First-principles data

Ti3SiC2 [P63/mmc] by LAK -> volume 12.2 Å³/atom; vs experiment: volume 12.06 Å³/atom (diffraction)
fluorite-type SrCl2 [Fm-3m] by HSEsol -> elastic constant C33 75.6 GPa, elastic constant C44 10.8 GPa, elastic constant C66 10.8 GPa; vs experiment: C44 9.45 GPa (fluorite, single crystal, 300 K, ultrasonic)
Ca1 O5 Te2 [P2<sub>1</sub>/c, No. 14] by PBE0 -> computed band gap 5.59 eV
α-SnSe [Pnma] by revPBE+D3 -> isotropic shear modulus 25.5 GPa, isotropic Young's modulus 62.6 GPa, isotropic Poisson's ratio 0.229, elastic constant C11 84.0 GPa, elastic constant C12 14.0 GPa, elastic constant C13 17.4 GPa; vs experiment: shear modulus 9.7 GPa (ultrasonic pulse echo), Young's modulus 39 GPa (α), Poisson's ratio 0.37 (ultrasonic pulse echo)
Ba1 Nd2 O5 Zn1 [I4/mcm, No. 140] by PBE0 -> electronic permittivity 4.14
antifluorite K<sub>2</sub>Te by revPBE -> formation energy -1.04 eV/atom
ε-Cu<sub>3</sub>Sn [Cmcm, No. 63] by HSEsol -> volume 13.8 Å³/atom; vs experiment: volume 14.29 Å³/atom (293 K, diffraction)
helvite (Be<sub>3</sub>Mn<sub>4</sub>Si<sub>3</sub>O<sub>12</sub>S) by vdW-DF-cx -> volume 12.2 Å³/atom; vs experiment: volume 12.14 Å³/atom (diffraction)
KBaB5O9 [P21/c] by vdW-DF-cx -> formation energy -2.63 eV/atom
geikielite (MgTiO<sub>3</sub>) [R-3, No. 148] by B3LYP -> isotropic shear modulus 91.1 GPa, isotropic Young's modulus 232 GPa, isotropic Poisson's ratio 0.274, elastic constant C11 338 GPa, elastic constant C12 138 GPa, elastic constant C13 82.2 GPa
Na2In2GeS6 [Cc], on the r2SCAN+rVV10 structure by CAM-B3LYP -> computed band gap 6.10 eV; vs experiment: band gap 3.17 eV (powder, 298 K, UV-vis diffuse reflectance)
C15 TaV2 [Fd-3m] by OFR2 -> volume 14.7 Å³/atom; vs experiment: volume 15.29 Å³/atom (diffraction)
Cu1 K2 Nb1 S4 [Fddd, No. 70], r2SCAN+rVV10 optimized structure by LC-ωPBE -> computed least direct gap 8.03 eV
B2 CsBr, r2SCAN+rVV10 optimized structure by r2SCAN0 -> computed band gap 6.93 eV; vs experiment: band gap 7.18 eV
CdCl2-type NiI<sub>2</sub> [R-3m, No. 166] by HSE06+D3 -> lattice constant a 3.895 Å, lattice constant c 19.294 Å; vs experiment: a = 3.927 Å (CdCl2 type)
eta-Ti<sub>4</sub>Ni<sub>2</sub>O by HSEsol -> elastic constant C33 343 GPa, elastic constant C44 119 GPa, elastic constant C66 119 GPa